With GGA-PBEsol, we obtain for MgHgSe2 (I-42d, No. 122) an atomic volume of 27.4 A^3/atom.
With OFR2, we obtain for W3Ru (Fm-3m, No. 225) an atomic volume of 15.3 A^3/atom.
With MS-B86bl, we obtain for YNbN2 (P63/mmc, No. 194) an atomic volume of 12.2 A^3/atom.
With r²SCAN, we obtain for MgCdSe2 (I-42d) an atomic volume of 27.5 A^3/atom.
With SCAN+rVV10, we obtain for CuGaTeS (Cc) an atomic volume of 22.2 A^3/atom.
Calculations on Ir3Au (R-3m, No. 166) (biaxially strained by +2% in the (0001) plane) with GGA-PBEsol yield an atomic volume of 15.1 A^3/atom.
Calculations on Cs2Na2Cd2Te3Se (C2, No. 5) with PET-OMAD-S (machine-learned potential) yield an atomic volume of 33.7 A^3/atom.
Calculations on PbO2 (Pnnm, No. 58) (under 4.5 GPa) with HISS yield an atomic volume of 13.1 A^3/atom. Experiment gives PbO2 (P42/mnm) at ambient pressure a volume of 13.88 Å³/atom (diffraction).
Calculations on TaRh2Zn (I4/mmm, No. 139) with r²SCAN yield an atomic volume of 14.5 A^3/atom.
Calculations on BiSeBr (P21/m, No. 11) with r²SCAN+D3(BJ) yield an atomic volume of 32.4 A^3/atom.
With GGA-PBEsol, we obtain for BaAu2AgZn2 (C2/m, No. 12) an atomic volume of 21.3 A^3/atom.
Calculations on GaIn3PAs3 (Cm, No. 8) with SCAN+rVV10 yield an atomic volume of 25.9 A^3/atom.
With DFT-LDA, we obtain for Y3NbRu4 (P4/mmm) an atomic volume of 17.6 A^3/atom.
With DFT-LDA, we obtain for H (I4/mmm, No. 139) an atomic volume of 7.6 A^3/atom.
With r²SCAN+rVV10, we obtain for ZrGeS3Te (P3m1, No. 156) an atomic volume of 23.2 A^3/atom.
Calculations on CuCdGaS3 (Cm, No. 8) with PET-OMAD-S (machine-learned potential) yield an atomic volume of 20.2 A^3/atom.